DFT results

* tetragonal NaAlH₄, (101) surface, 13.5 Å film: WC (remark: doubtful: it includes the strain energy of another functional's geometry) specific surface energy 0.3 J/m²
* Ga1 Pd1 Y2 [Fm3̄m, No. 225], (110) surface, 7.4 Å film: r²SCAN work function Φ 3.6 eV
* S1 Se1 Zr1 [P2/m, No. 10], two-dimensional crystal, 3 layers: rVV10 EA 5.5 eV
* Hg3 Se5 Zn2 [Cm, No. 8]: r²SCAN length of lattice vector a 7.287 Å, unit-cell edge length b 4.207 Å, c-axis lattice parameter 17.59 Å
* Sc2ZrGa9 [P4/mmm], neutral B interstitial, 48-atom cell: SG4 density of states within about 0.4 eV of the Fermi energy 0.363 states/eV per atom
* V7W2Mo2 [C2/m], (100) surface, 16.2 Å film: PBEsol density of states within about 0.2 eV of the Fermi energy 1.085 states/eV per atom
* L21 ZrFe₂Si, point defect Bi_Si, 1 in 8: r2SCAN+rVV10 (remark: doubtful: the moment doesn't fit the electron count, so bands are partly filled on this k-mesh) total magnetic moment per cell 31.68 Bohr magnetons, largest single-site spin moment (m_max) 2.412 Bohr magnetons
* Lu2Si2O7 [C2/m], Cr substituting for Si, 1 in 6: HLE16 total magnetic moment per cell 2 Bohr magnetons, largest single-site spin moment (m_max) 2.231 Bohr magnetons
* Si1 Y3 [Pnma, No. 62], neutral point defect V_Y (3-fold site), 32-atom cell, Y-rich: LDA (remark: doubtful: it includes the strain energy of another functional's geometry) formation enthalpy 2.5 eV
* CdI2-type CoBr₂: vdW-DF-cx+U+SOC calculated band-gap energy 2.0 eV [observed: CoBr2 (P-3m1): band gap = 3.0 eV (film, 1 layer, scanning tunnelling spectroscopy)]
* N1 Y3 Zn1 [Cmcm, No. 63], (100) surface, 3.5 Å film: PBEsol work function Φ 2.8 eV
* Al3 Ti4 [Cmmm, No. 65]: HSE12s density of states within about 0.4 eV of the Fermi energy 0.468 states/eV per atom
* Ba12 Ca1 Mg1 Sr10 [C2/m, No. 12]: r²SCAN density of states within about 0.4 eV of the Fermi energy 1.490 states/eV per atom
* Pd6 Sb3 Y2 [P6̄2m, No. 189], (101̄0) surface, 6.6 Å film: r²SCAN work function Φ 4.2 eV
* TaMo2N3 [P-31m]: r²SCAN length of lattice vector a 4.977 Å, c-axis lattice parameter 5.727 Å
* Ce1 Ge2 Ru2 [I4/mmm, No. 139]: PBEsol length of lattice vector a 4.224 Å, c-axis lattice parameter 9.878 Å [observed: a = 4.256 Å (1.5 K, neutron powder diffraction)]
* L11 PtCu [R3̄m, No. 166], point defect Li_Cu, 1 in 16: TASK density of states within about 0.4 eV of the Fermi energy 0.422 states/eV per atom
* Al1 O6 Sc2 V1 [R3, No. 146]: r²SCAN largest single-site spin moment (m_max) 1.592 Bohr magnetons
* Ag3 Te1 [P6₃/mmc, No. 194], (0001) surface, 9.5 Å film: optB86b-vdW (remark: doubtful: it includes the strain energy of another functional's geometry) specific surface energy 0.8 J/m²
* Br7 Nb3 S1 [P3m1, No. 156], two-dimensional crystal, 2 layers: optB88-vdW (remark: doubtful) EA 6.0 eV
* Sc3VO6 [R-3], Zr substituting for Sc, 8.33% Zr: r2SCANh (remark: doubtful) calculated max. energy gap near E_F 0.837 eV
* In1 Mn1 Mo1 O6 Sc1 [R3, No. 146]: PET-OMat-S (machine-learned potential) bulk modulus B 153 GPa
* Pt5Ni4Cu [P4/mmm]: HSE06 calculated band-gap energy 0.0 eV
* As2 Ge1 Te4 [R3̄m, No. 166], point defect Sb_As, 1 in 8: HSE06 (remark: doubtful: it includes the strain energy of another functional's geometry) ΔE_sub -0.3 eV
* Zr₃AlC₂ MAX phase, point defect Sr_Zr (6-fold site), 1 in 18: HSE06 ΔE_sub 5.9 eV
* GeO2 [C2/m]: HSE06 calculated band-gap energy 4.2 eV [observed: GeO2 (rutile, P42/mnm): band gap = 4.68 eV]
* Ti2ZnN [P63/mmc], Ir substituting for Zn, 1 in 8: SOGGA (remark: doubtful: it includes the strain energy of another functional's geometry) ΔE_sub -0.3 eV
* Cs2Cu3HfF12 [R-3m]: PBEsol+DMFT (remark: not the ground state) long-time d-shell moment in the paramagnet (maximum over sites) 0.970 Bohr magnetons, highest instantaneous on-site magnetic moment of the d electrons 0.987 Bohr magnetons
* C15 TaV2 [Fd-3m], Cd substituting for Ta, 1 in 8: optB88-vdW (remark: doubtful: it includes the strain energy of another functional's geometry) ΔE_sub 1.6 eV
* Co1 Ge2 Ni3 Si2 [Amm2, No. 38], neutral point defect Hᵢ, 32-atom cell, from the pure elements: GAM (remark: doubtful: it includes the strain energy of another functional's geometry) formation enthalpy 0.6 eV
* Cu3Au-type PtCu₃, point defect Zr_Cu, 1 in 24: HSE06 ΔE_sub -1.8 eV
* In1 Se3 Y4 [I4/mmm, No. 139], neutral point defect Hᵢ, 32-atom cell, from the pure elements: BEEF-vdW (remark: doubtful: it includes the strain energy of another functional's geometry) formation enthalpy 0.3 eV